| Crystal | Space group | Case | Theory | Remark | Result | measured |
|---|---|---|---|---|---|---|
| Mg31BeSe31S | Cm | - | HSEsol | - | net magnetization 0.00 μ_B/atom | - |
| Na7CuMo4O16 | P2/m | (001) surface plane, differently terminated | DFT (r2SCAN) | may be polar | surface energy γ 1.21 J m-2 | - |
| NaSn8Ge22MoTe32 | Cm | (001) surface plane | r²SCAN+rVV10 | - | surface energy γ 0.35 J m-2 | - |
| VO(AsO4)·3H2O | P-4 | - | r²SCAN+rVV10 | - | formation energy from the elements -1.41 eV atom⁻¹ | - |
| LaTi6N9 | P-31m | (0001) surface | DFT (r2SCAN) | may be polar | surface energy γ 2.07 J m-2 | - |
| Ta4Mo2Re2O23 | R32 | (0001) surface plane | r²SCAN+rVV10 | - | semilocal IP 9.09 eV; semilocal electron affinity χ = E_vac − EC 7.12 eV | - |
| K2Dy2Cu4Sc2S9 | C2/m | (101) surface plane | DFT (r2SCAN) | - | surface energy γ 0.61 J m-2 | - |
| Mn3(PO4)2 | P21/c | neutral O vacancy, O-rich | r²SCAN+U | - | E_f 4.84 eV | - |
| Y2Fe3Co | R-3m | - | DFT (r2SCAN) | - | compression modulus 105 GPa | - |
| InSnS2Cl | Pnma | - | derived from HSE06, and from the study of doping limits (r²SCAN+rVV10, against HSE06's band edges) | - | energy difference between the n-type and p-type doping limits 0.22 eV | - |
| Rb4Ir4Pt4Ge3SiAs4 | C2 | (010) surface plane | RPBE | on the second side of (010), C next to Rb, H to Rb and Si | dissociative adsorption barrier of gas-phase CH4 (RPBE) 1.62 eV; transition-state energy ETS for dissociative adsorption of CH4 with the RPBE functional 1.62 eV; RPBE energy of CH4 fragments coadsorbed on neighboring sites 1.53 eV | - |
| BiVO4 | P-43m | - | DFT (r2SCAN) | - | net magnetization 0.00 μ_B/atom | - |
| Ca3Ir2 | R-3 | (01-15) surface plane | DFT (r2SCAN) | - | surface energy γ 0.70 J m-2 | - |
| Ba8Ta14WTcO48 | P312 | - | DFT (r2SCAN) | - | V/N 15.6 Å^3/atom | - |
| CeNi3 | R-3m | - | r²SCAN+rVV10 | - | ρ_calc 9.39 g/cm3; energy relative to competing phases 0 meV atom⁻¹; cohesive energy 5.09 eV atom⁻¹; DOS(EF) 1.00 per eV per atom | - |
| Li2O | Fm-3m | - | G₀W₀@r²SCAN | - | calculated direct–fundamental quasiparticle gap difference (G₀W₀, electron–hole interaction neglected) 0.52 eV | - |
| Cu(HSO4)2 | P2_1/c | - | r²SCAN+U | - | calculated minimum vertical gap between the valence and conduction bands 2.25 eV | - |
| AgZn2AlTe4 | I-42m | - | HSEsol | - | V/N 28.9 Å^3/atom | - |
| Y4Bi4Sn6RuWO28 | P1 | - | r²SCANh | - | bandgap calculated with spin–orbit coupling (SOC) 1.45 eV; ρ_calc 7.58 g/cm3; energy relative to competing phases 49 meV atom⁻¹ | - |
| 1T-GeS2 | - | - | r²SCAN+rVV10 | - | V/N 19.8 Å^3/atom | GeS2 (I-42d): volume = 22.88 Å³/atom (diffraction) |
| Cu10Sb3 | P6_3/m | - | DFT (r2SCAN) | - | net magnetization 0.00 μ_B/atom | - |
| KYGeS3 | Pnma | - | r²SCAN+rVV10, harmonic | - | r2SCAN-calculated lowest optical vibrational frequency at Γ (minus sign for imaginary modes) 24 cm^-1; highest Γ-point phonon frequency without LO-TO splitting (r2SCAN) 314 cm^-1; r2SCAN minimum phonon frequency ω_min over cell-doubling modes (< 0 if imaginary) 15 cm^-1; frequency of the most unstable phonon mode from r2SCAN (negative, or 0 if all modes are stable) 0 cm^-1; max. phonon freq. (r2SCAN) 325 cm^-1; mode-averaged phonon frequency ω_avg from the r2SCAN meta-GGA 176 cm^-1 | - |
| La15Al16O48 | R32 | (11-20) surface plane | DFT (r2SCAN) | - | surface energy γ 1.53 J m-2 | - |
| AgBeGaTe3 | Cm | - | hybrid DFT (HSE06) | - | calculated energy band gap 1.23 eV | - |